Simulation summary

Formula & Space group & System & Method & Remark & Result & observed \\
\hline
BiSbTe$_{3}$ & R3m & ultrathin sheet, 1 ML & PBE+D3(BJ) & - & ionization potential (IP) 5.05 eV & - \\
hexagonal GaTe & - & - & PBE+D3(BJ) & - & N(E) within ~0.2 eV of E$_{F}$ 0.019 states/eV per atom & - \\
ordered CdSe$_{0.5}$Te$_{0.5}$ & P3m1 & - & GLLB-SC & - & calculated VBM–CBM gap 0.84 eV & - \\
ordered Zr$_{0.25}$Ti$_{0.75}$Si & Pm & Zr-site Sc, (100) biaxial strain ε$_{∥}$ = -2.4% (ordered-cell indexing), 1 of 4 sublattice sites & r2SCAN+D3(BJ) & doubtful: it includes the strain energy of another functional's geometry & substitution energy 0.28 eV & - \\
ordered In$_{0.8}$Al$_{0.2}$Sb & I$\bar{4}$ & - & PET-OMat-S (machine-learned potential) & - & atomic volume 35.2 Å³ per atom & - \\
FeI$_{2}$ & P$\bar{3}$m1 & Fe-site Cu, 1 in every 8 substituted & vdW-DF2 & - & N(E) within ~0.4 eV of E$_{F}$ 0.884 states/eV per atom; spin polarization near E$_{F}$ -15.55 %; net spin magnetic moment per cell 3.371 μ_B; max. atomic spin moment m$_{s}$ 3.475 μ_B & - \\
TiVTe4 & - & Sb substituting for Te (next to 1 Ti and 2 V) in a sheet, 1 in 24 & GGA-PBEsol & - & substitution energy 0.92 eV & - \\
SnSi$_{2}$O$_{6}$ & C222 & - & GGA-PBEsol & - & atomic volume 16.2 Å³ per atom & - \\
Sr$_{2}$ZrSnO$_{6}$ & I4/m & Sr-site Bi, 1 in every 6 substituted & r²SCAN & - & calculated largest energy gap near the Fermi level 3.427 eV; calculated energy of the lowest unoccupied state relative to the highest occupied state 0.000 eV & - \\
C40 TaSi2 & P6422 & - & PW91 & - & calculated VBM–CBM gap 0.00 eV & band gap 0 eV (a metal, no gap) \\
B2 CoAl & Pm-3m & - & GGA-PBEsol & - & length of lattice vector a 2.830 Å; mass density 6.295 g/cm³; mean NN distance 2.451 Å; shortest interatomic distance 2.451 Å & a = 2.863 Å (B2), density 6.14 g/cm³ (B2, from lattice parameters) \\
BiSb$_{3}$Se$_{3}$Te$_{3}$ & P1 & neutral Sb antisite on the Te site (next to 3 Sb), cell size N$_{atoms}$ = 30 & GGA-PBE & - & mean outward displacement of first-shell atoms from the defect site -0.117 Å; largest displacement magnitude among host-lattice atoms 0.186 Å & - \\